Computed values

We ran PET-OMat-S (machine-learned potential) on tetragonal AlCuNi₂ (#123) (remark: without LO-TO splitting) and found that its ω_max(Γ) is 320 cm^-1.

As measured, unstrained GaN (F-43m) has a highest zone-centre phonon of 552 cm⁻¹. When zincblende gallium(III) nitride (#216) (-2.4% axial strain along [110] at fixed cross-section) is calculated with DFT (PBEsol) (remark: without LO-TO splitting), the ω_max(Γ) is 560 cm^-1.

We ran MACE-MPA-0 (machine-learned potential) on monoclinic BiAu₂LaS₄ (#10) (remark: doubtful: it relaxed to a cell whose proportions differ from the given one's by over 8%; without LO-TO splitting) and found that its ω_max(Γ) is 264 cm^-1.

When monoclinic C₁₅H₇Cl₂N₄O₂ (#14) (pressure: 1 GPa) is calculated with rVV10 (remark: without LO-TO splitting), the ω_max(Γ) is 3189 cm^-1.

When tetragonal PdMnCo₂ (#129) is calculated with DFT-LDA (remark: without LO-TO splitting), the ω_max(Γ) is 284 cm^-1.

We ran PET-OMAD-S (machine-learned potential) on TaRuCo2 (P4/mmm) (remark: without LO-TO splitting) and found that its ω_max(Γ) is 249 cm^-1.

When V2Cu (Fmmm) is calculated with SG4 (remark: without LO-TO splitting), the ω_max(Γ) is 305 cm^-1.

Experimentally, Mg2Si (Fm-3m) has a highest zone-centre phonon of 267 cm⁻¹ (at 300 K). When cubic dimagnesium silicide (Mg₂Si) (#225) is calculated with DFT (PBEsol) (remark: without LO-TO splitting), the ω_max(Γ) is 282 cm^-1.

Experiment gives GaSb (F-43m) a highest zone-centre phonon of 225.6 cm⁻¹ (zinc blende, Raman scattering). We ran optB88-vdW on gallium(III) antimonide (GaSb) (remark: without LO-TO splitting) and found that its ω_max(Γ) is 209 cm^-1.

Experimentally, CO2 (alpha-CO2 (cubic), Pa-3) has a highest zone-centre phonon of 2344 cm⁻¹ (film, 65 K, infrared transmission spectroscopy). We ran DFT-LDA on orthorhombic carbon dioxide (CO₂) (#62) (pressure: 2 GPa) (remark: without LO-TO splitting) and found that its ω_max(Γ) is 2446 cm^-1.

When Zr6IrCo (I4/mmm) is calculated with MACE-MPA-0 (machine-learned potential) (remark: without LO-TO splitting), the ω_max(Γ) is 173 cm^-1.

When C10H10Cl4N2Pt (C2/m) is calculated with r2SCAN+D3(BJ) (remark: without LO-TO splitting), the ω_max(Γ) is 3251 cm^-1.